When Sb2SSe2 in C2/m is calculated with HISS, the calculated Eg is 0.46 eV. In experiments on Sb2SSe2 (alloy, Pnma), the band gap is 1.25 eV (nanostructure, optical absorption).

We ran WC on trigonal PbAl2ZrO6 in #164 and found that its calculated Eg is 0.66 eV.

When a neutral Ba vacancy in BaAu3Ga2 in P6/mmm (36-atom cell, from the pure elements) is calculated with PET-MAD-S 1.6 (machine-learned potential), the ΔEf is 2.67 eV.

We ran TASK on monoclinic Li2MgZrSe4 in #10 and found that its me* is 0.48 m_0.